First-principles data

K11Zn8InF28 (#12) was studied in r²SCAN+rVV10, where its magnetic moment per atom equals 0.00 μB per atom. Within r2SCAN meta-GGA, ZrCo3 (#63) is found to have an average volume per atom of 13.7 Å³/atom. Ba2ZrSe4 (#138) was studied in HSE06 hybrid DFT, where its calculated smallest direct gap equals 1.21 eV and its calculated electronic band gap Eg with SOC included equals 1.08 eV. the Ca4SiTe2(100) surface (#122) was studied in r2SCAN meta-GGA, where its surface energy γ equals 0.56 J/m². SrC2 (#12) was studied in r2SCAN meta-GGA, where its E_form equals -0.14 eV/atom. Experiment gives SrC2 (tetragonal, I4/mmm) a formation enthalpy of -84 kJ/mol. Ra2InSb2F (P42/mcm) was studied in r²SCAN+rVV10, where its ρ equals 6.67 g cm⁻³ and its cohesive energy (E_coh) equals 3.77 eV/atom. CaLaAl3O7 (#4) was studied in HSE06 hybrid DFT, where its calculated band gap equals 6.02 eV. Within the Hubbard-I limit (on PBEsol, with multiplets scaled to measurement), orthorhombic NdGaO3 is found to have a Hubbard-I f-ion valence of 3 and a Hubbard-I charge-transfer energy ΔCT (filled bands → f shell) of 5.4 eV.